First-principles data

| crystal | symmetry | case | method | remark | result | measured |
|---|---|---|---|---|---|---|
| Zn2Au2Ti | Cmcm | - | r2SCAN | - | density of states within about 0.2 eV of the Fermi energy 0.389 states/eV per atom | - |
| BiCu3S4 | I-42m | - | HSE06 | - | density of states within about 0.4 eV of the Fermi energy 0.232 states/eV per atom | - |
| GaCoMn2 | F-43m | substitutional Bi impurity at the Ga site (Bi_Ga), site fraction 1/8 | MACE-MPA-0 (machine-learned potential) | - | energy of substitution 2.4 eV | - |
| VNbO4 | C2/m | (001) surface, 12.5 Å film | HISS | doubtful: this k-mesh is coarse for a metal | ionization energy 6.5 eV | - |
| AuFr4Cl3 | Cmmm | neutral Au self-interstitial (Au_i), 32-atom cell, μ_i = μ_i(pure element) | PBEsol | - | defect formation enthalpy ΔH_f 1.5 eV | - |
| WGe2 | I4/mmm | substitutional Pb impurity at the W site (Pb_W), doped with 20% lead | PBEsol | - | density of states within about 0.4 eV of the Fermi energy 0.380 states/eV per atom | - |
| Au3Sn4 | C2/m | - | r2SCAN | without LO-TO splitting | top zone-centre optical mode 143 cm-1 | - |
| CuBi2O4 | P4/ncc | - | r²SCANh | not the ground state | theoretical largest energy gap near the Fermi level 2.015 eV; theoretical highest occupied to lowest unoccupied eigenvalue gap 2.015 eV; highest spin moment of any atom 0.685 μB | optical gap 1.76 eV (UV-vis absorption edge), ordered moment 0.93 μB (for Cu, 1.5 K, neutron powder diffraction) |
| Ir3Ge(101) | I4/mcm | slab thickness = 4.4 Å | HSE06 | - | density of states within about 0.2 eV of the Fermi energy 0.528 states/eV per atom | - |
| AuPd2La | Pmma | - | r²SCAN+SOC | - | theoretical band gap 0.0 eV | - |
| Zr8Bi | I4/mmm | (001) surface, 4.2 Å film | SOGGA | doubtful | density of states within about 0.2 eV of the Fermi energy 1.039 states/eV per atom | - |
| NpS(001) | Fm-3m | slab thickness = 8.1 Å | LDA | doubtful: the cell isn't fully relaxed | γ_surf 1.3 J m-2 | - |
| HfZr4C4N | I4/mmm | (110) surface, 9.3 Å film | r2SCAN | - | theoretical band gap 0.0 eV | - |
| CuPtSc(100) | I4mm | slab thickness = 8.4 Å | r2SCAN | - | γ_surf 1.8 J m-2 | - |
| ZnMg3O4 | P-43m | neutral Zn-site vacancy (V_Zn), 32-atom supercell | mBJ | - | net μ_spin per cell 2 μB; highest spin moment of any atom 0.439 μB | - |
| ZnSe | Pmmn | - | HSE06 | - | theoretical smallest valence-to-conduction band gap at the same k-point 2.425 eV | ZnSe (F-43m): band gap 2.6 eV (0 K) |
| HfCuInS3 | P2_1/m | - | HSE06 | - | theoretical band gap 1.3 eV | - |
| BaCaAs2 | P-62m | - | PET-OMat-S (machine-learned potential) | - | atomic volume 32 Å^3/atom | - |
| Al2NiSr | Cmcm | - | HSE06 | - | theoretical band gap 0.0 eV | - |
| pyrite-type SiN2 | - | substitutional Mo impurity at the Si site (Mo_Si), site fraction 1/16 | HSE06 | - | a-axis lattice constant 4.461 angstrom; doped-site bond distance d_avg, averaged over the 6 nearest neighbours 2.031 angstrom; relative variation of the volume per atom 2.743 % | - |
| Ga2TeS | - | ultrathin sheet | r2SCAN | - | m_h* (harmonic average over directions) 0.226 m_0; maximum zone-centre phonon frequency ω_max of the modelled cell 331.2 cm-1 | - |
| Sn2Pt2SSe7 | P1 | neutral S-on-Sn antisite, 36-atom cell | HSE06 | - | theoretical largest energy gap near the Fermi level 1.107 eV; theoretical highest occupied to lowest unoccupied eigenvalue gap 1.107 eV | - |
| GaZnZr4C2(11-20) | P-6m2 | slab thickness = 4.9 Å | HSE06 | doubtful: it includes the strain energy of another functional's geometry | γ_surf 2.1 J m-2 | - |
| AlGaCu(100) | P4/nmm | slab thickness = 4.1 Å | BEEF-vdW | doubtful | density of states within about 0.2 eV of the Fermi energy 0.394 states/eV per atom | - |
| Zr3Au3Cu2 | P-62m | (10-10) surface, 17.8 Å film | r²SCAN+D3(BJ)-ATM | - | work function φ 4.4 eV | - |
| Cs2Ge3Te5 | C2/m | Ba substituting for Cs, 1 in 6 | HSE06 | - | energy of substitution -1.3 eV | - |
| CuCNS | P6_3mc | - | N12-SX | - | theoretical largest energy gap near the Fermi level 3.025 eV; theoretical highest occupied to lowest unoccupied eigenvalue gap 3.025 eV | band gap 3.6 eV |
| MnBaP2Se8 | P-3 | - | PBEsol+DMFT | - | largest screened d-shell local moment in the paramagnetic phase 3.511 μB; instantaneous d-shell moment (maximum over sites) 3.710 μB | - |
| HfSiC2 | P-4m2 | Sb substituting for Si, 1 in 8 | vdW-DF3-opt1 | - | energy of substitution 2.1 eV | - |
| SnGe | P-4m2 | neutral Cu interstitial defect (Cu_i), supercell of 32 atoms, under germanium-rich conditions | r2SCAN | - | defect formation enthalpy ΔH_f 1.3 eV | - |
| NiVSrAs2 | I-4m2 | neutral H interstitial defect (H_i), 25-atom supercell | AM05 | - | density of states within about 0.4 eV of the Fermi energy 0.550 states/eV per atom; spin polarisation in the vicinity of the Fermi level 36.58 %; net μ_spin per cell 5.533 μB; highest spin moment of any atom 1.310 μB | - |
| LuF3 | Pm-3m | - | PET-MAD-S 1.6 (machine-learned potential) | - | atomic volume 19 Å^3/atom | - |